- CuCo4Ti5 in P4/mmm, no. 123: DFT-PBEsol mean density of states in a window of roughly ±0.2 eV centred on E_F 1.147 states/eV per atom, degree of spin polarisation around E_F 13.49 %, maximum local spin moment 0.725 μB
- HfN(10-10) surface in P63/mmc, no. 194, slab thickness = 5.4 Å: r2SCAN+D3(BJ) (remark: doubtful: it includes the strain energy of another functional's geometry) surface energy 2.44 J/m^2
- Hf5Si3 in P63/mcm, no. 193, Pb_Si, 1/12 substitution: DFT-PBEsol ΔE_sub 2.30 eV
- ScNi4Cu in F-43m, neutral Sc vacancy, 24-atom cell: optB88-vdW mean density of states in a window of roughly ±0.4 eV centred on E_F 1.021 states/eV per atom
- MgZn2O3 in Cc, (010) surface, 9.6 Å film: HISS calculated band gap 4.28 eV [experiment: MgZn2O3 (alloy, P63mc): band gap = 3.99 eV (film, optical transmission)]
- In2Au5Sb2(11-20) surface in P-3m1, no. 164, slab thickness = 4.1 Å: DFT (r2SCAN) mean nearest-neighbor separation 2.757 angstrom, slab thickness between the outermost nuclei 2.902 angstrom, shortest nearest-neighbor distance 2.747 angstrom
- MoK3O3F3 in R3, no. 146: GAM calculated maximum gap around the Fermi energy 4.055 eV, calculated occupied-unoccupied gap 4.055 eV
- WAl5 in P6322: mBEEF mean density of states in a window of roughly ±0.4 eV centred on E_F 0.185 states/eV per atom
- UIr2Si2 in I4/mmm, Hf substituting for U, 1 in 6: DFT-PBEsol cell parameter a 3.983 angstrom, c lattice constant 9.958 angstrom, average nearest-neighbor distance at the 16-coordinate dopant site 3.101 angstrom, volume change per atom -0.777 %
- Ba3Au in R-3m: r2SCAN+D4+SOC mean density of states in a window of roughly ±0.2 eV centred on E_F 1.035 states/eV per atom, average v_F 2.640 10⁵ m/s
- NaLa2RuO6 in P21/c, Li substituting for Na, 1 in 4: DFT-PBEsol (remark: not the ground state) ΔE_sub -0.63 eV
- Sc2TeS in P63/mmc, no. 194: HISS mean density of states in a window of roughly ±0.4 eV centred on E_F 0.296 states/eV per atom
- rock-salt CrN in Fm-3m, no. 225: hybrid DFT (HSE06) (remark: not the ground state) magnetic moment per atom 1.49 μB/atom
- In2AlP3 in C222, neutral Al-on-In antisite (site 2 of 3), 48-atom cell: DD-r2SCANH calculated maximum gap around the Fermi energy 2.521 eV, calculated occupied-unoccupied gap 2.521 eV
- PdCaO3 in P6322, no. 182, Na_Ca, 1/6 substitution: MS0 net spin magnetic moment per cell 1 μB, maximum local spin moment 0.060 μB
- Ir4ZrCaSi4 in P4/mmm, no. 123, Ge_Si (site 2 of 2), 1/16 substitution: hybrid DFT (HSE06) mean density of states in a window of roughly ±0.4 eV centred on E_F 0.225 states/eV per atom
- Co3VSi5 in I-4m2, no. 119, Pt_Co (next to 8 Si), 1/12 substitution: v2-sregTM mean density of states in a window of roughly ±0.4 eV centred on E_F 0.321 states/eV per atom
- TiNb2HfO8 in Pmm2, no. 25, neutral Ti_Nb (site 1 of 2), calculated in a cell of 24 atoms: PBEsol+DMFT long-time d-shell moment in the paramagnet (maximum over sites) 0.154 μB, maximum equal-time d-shell moment 1.413 μB
- CrTl2F6(11-20) surface in P-3m1, no. 164, slab thickness = 8.7 Å: hybrid DFT (HSE06) calculated band gap 2.27 eV
- CoRuCu10 in Cm: DFT (r2SCAN) volume per atom 11.7 Å³/atom
- NbTaNa2O6 in R3, no. 146: DFT (LDA) ΔE_f -2.94 eV atom⁻¹
- SnCdPSb in I212121, no. 24: rMS-RPBEl calculated occupied-unoccupied gap 0.027 eV
- La2YNi2B2N3 in I4/mmm, (100) surface, 3.6 Å film: hybrid DFT (HSE06) calculated band gap 0.00 eV
- CoU in I213, no. 199: DFT (r2SCAN) volume per atom 15.3 Å³/atom [experiment: volume = 16.05 Å³/atom (diffraction)]
- Al2GaIn3N6(100) surface in C2, no. 5, slab thickness = 14.9 Å: hybrid DFT (HSE06) calculated E_g (direct) 2.038 eV
- Ag2ZnAsSe2S2 in C2: BEEF-vdW (remark: doubtful: it includes the strain energy of another functional's geometry) energy of mixing ΔE_mix (reference states: Ag2ZnAsS4 and Ag2ZnAsSe4, both in space group I-4) 4.758 meV/atom
- Zr3AlN2 in P63/mmc, Sn substituting for Zr (6-fold site), 1 in 24: hybrid DFT (HSE06) (remark: doubtful: the cell's symmetry or starting geometry may have kept it from a lower structure) ΔE_sub 7.68 eV
- Cu3Au-type Cu3Pt, Ca_Cu, 1/24 substitution: DFT (r2SCAN) ΔE_sub -0.05 eV
- TiTaMo3 in Fmm2, (110) surface, 10.4 Å film: DFT (r2SCAN) E_vac − E_F 3.84 eV
- Bi2Sb2Te3 in R-3m, neutral Te-on-Sb antisite, 28-atom cell, from the pure elements: r2SCAN+D4+SOC (remark: doubtful: it includes the strain energy of another functional's geometry) energy of formation 0.84 eV
- InGa2PAs2 in Cm, Te substituting for As (next to 3 Ga and 1 In), 1 in 12: hybrid DFT (HSE06) (remark: doubtful) ΔE_sub 1.22 eV
- RuSrP in P4/nmm, no. 129, neutral Ru_i, vs. pure elements, 24 atoms/cell: MACE-MPA-0 (machine-learned potential) energy of formation 1.37 eV